With PBEsol, we obtain for Hf7TiO16 [F-43m] (remark: without LO-TO splitting) a highest optical phonon frequency at Γ of 748 1/cm.

With r2SCAN, we obtain for Na3PO4 [Pmn21] (remark: without LO-TO splitting) a highest optical phonon frequency at Γ of 1041 1/cm.

Calculations on Ca<sub>3</sub>O<sub>7</sub>Ti<sub>2</sub> [Cmc2<sub>1</sub>, no. 36] with r2SCAN (remark: without LO-TO splitting) yield a highest optical phonon frequency at Γ of 805 1/cm.

With r²SCANh, we obtain for MoN<sub>2</sub>Zn [P6<sub>3</sub>mc, no. 186] (remark: without LO-TO splitting) a highest optical phonon frequency at Γ of 894 1/cm.

With r²SCANh, we obtain for CaHgTi2O6 [Cmcm] (remark: without LO-TO splitting) a highest optical phonon frequency at Γ of 811 1/cm.

Calculations on Ba3ZrS5 [P4/mmm] with r²SCAN+rVV10 (remark: without LO-TO splitting) yield a highest optical phonon frequency at Γ of 404 1/cm.

Calculations on brannerite-type MnV2O6 [C2/m] with PBEsol+U (remark: without LO-TO splitting) yield a highest optical phonon frequency at Γ of 858 1/cm.

With r²SCAN+U, we obtain for Cu<sub>2</sub>Gd<sub>2</sub>LaO<sub>10</sub>SrTa [P-1, no. 2] (remark: without LO-TO splitting) a highest optical phonon frequency at Γ of 877 1/cm.

Calculations on LiGaTiGeO6 [P1] with r2SCAN (remark: without LO-TO splitting) yield a highest optical phonon frequency at Γ of 759 1/cm.

Calculations on MgHg4S5 [I-4m2] with r²SCAN+rVV10 (remark: without LO-TO splitting) yield a highest optical phonon frequency at Γ of 353 1/cm.

With r2SCAN, we obtain for LiSrPO4 [P31c] (remark: without LO-TO splitting) a highest optical phonon frequency at Γ of 1144 1/cm.

Calculations on AlLaN<sub>2</sub> [I-42d, no. 122] with HSE06 (remark: without LO-TO splitting) yield a highest optical phonon frequency at Γ of 695 1/cm.

With r²SCANh, we obtain for Ca7(CN2)3F8 [R-3m] (remark: without LO-TO splitting) a highest optical phonon frequency at Γ of 2241 1/cm.

Calculations on cesium aluminate (CsAlO<sub>2</sub>) [Fd-3m, no. 227] with r²SCAN0 (remark: without LO-TO splitting) yield a highest optical phonon frequency at Γ of 926 1/cm.

With r2SCAN, we obtain for lithium disilicate (Li<sub>2</sub>Si<sub>2</sub>O<sub>5</sub>) [P2<sub>1</sub>/c, no. 14] (remark: without LO-TO splitting) a highest optical phonon frequency at Γ of 1159 1/cm.

Calculations on NbSb3O7 [P-1] with HSE06 (remark: without LO-TO splitting) yield a highest optical phonon frequency at Γ of 876 1/cm.

Calculations on wolframite-type scandium tantalate with r2SCAN (remark: without LO-TO splitting) yield a highest optical phonon frequency at Γ of 831 1/cm.

With HSEsol, we obtain for Al<sub>3</sub>As<sub>3</sub>SZn [Pmn2<sub>1</sub>, no. 31] (remark: without LO-TO splitting) a highest optical phonon frequency at Γ of 394 1/cm.

Calculations on NaSbSe<sub>2</sub> [Fd-3m, no. 227] with r2SCAN (remark: without LO-TO splitting) yield a highest optical phonon frequency at Γ of 186 1/cm.

With r2SCAN, we obtain for GdN<sub>3</sub>W [Pna2<sub>1</sub>, no. 33] (remark: without LO-TO splitting) a highest optical phonon frequency at Γ of 970 1/cm.

With PBEsol+U, we obtain for Fe<sub>3</sub>H<sub>6</sub>NaO<sub>14</sub>S<sub>2</sub> [C2, no. 5] (remark: without LO-TO splitting) a highest optical phonon frequency at Γ of 3385 1/cm.

Calculations on B<sub>3</sub>F<sub>5</sub>O<sub>2</sub> [Cc, no. 9] with r2SCAN (remark: without LO-TO splitting) yield a highest optical phonon frequency at Γ of 1463 1/cm.

Calculations on Al<sub>2</sub>Li<sub>4</sub>Nb<sub>4</sub>O<sub>25</sub>Ti<sub>5</sub> [Cmc2<sub>1</sub>, no. 36] with r2SCAN (remark: without LO-TO splitting) yield a highest optical phonon frequency at Γ of 898 1/cm.

Measurements on BaZrO3 (Pm-3m) find a highest zone-centre phonon of 516 cm⁻¹ (cubic perovskite, single crystal, infrared reflectivity with Kramers-Kronig analysis). Calculations on cubic BaZrO3 [Pm-3m] with PBEsol (remark: without LO-TO splitting) yield a highest optical phonon frequency at Γ of 502 1/cm.

Experimentally, O3SnTi (R-3) has a highest zone-centre phonon of 706 cm⁻¹ (powder, 300 K, Raman). With r²SCANh, we obtain for ilmenite-type O<sub>3</sub>SnTi [R-3, no. 148] (remark: without LO-TO splitting) a highest optical phonon frequency at Γ of 721 1/cm.

Calculations on Cu<sub>2</sub>MgO<sub>4</sub>Ti [P2/m, no. 10] with r²SCAN+U (remark: without LO-TO splitting) yield a highest optical phonon frequency at Γ of 729 1/cm.

With PBE0, we obtain for KO<sub>6</sub>ScTi<sub>2</sub> [R-3, no. 148] (remark: without LO-TO splitting) a highest optical phonon frequency at Γ of 709 1/cm.

With r2SCAN, we obtain for HfO<sub>4</sub>Sr<sub>2</sub> [Pbca, no. 61] (remark: without LO-TO splitting) a highest optical phonon frequency at Γ of 815 1/cm.

Calculations on Al<sub>10</sub>Cs<sub>2</sub>Ge<sub>9</sub>HfO<sub>40</sub>Tl<sub>8</sub> [P1, no. 1] with HSE06 (remark: without LO-TO splitting) yield a highest optical phonon frequency at Γ of 977 1/cm.

With r²SCAN+U, we obtain for Al2WO6 [P42/mnm] (remark: without LO-TO splitting) a highest optical phonon frequency at Γ of 906 1/cm.

Calculations on I<sub>8</sub>Li<sub>7</sub> [C2/m, no. 12] with r²SCAN+D4 (remark: without LO-TO splitting) yield a highest optical phonon frequency at Γ of 280 1/cm.

Calculations on lanthanum scandate (LaScO<sub>3</sub>) [R3c, no. 161] with PBE0 (remark: without LO-TO splitting) yield a highest optical phonon frequency at Γ of 694 1/cm.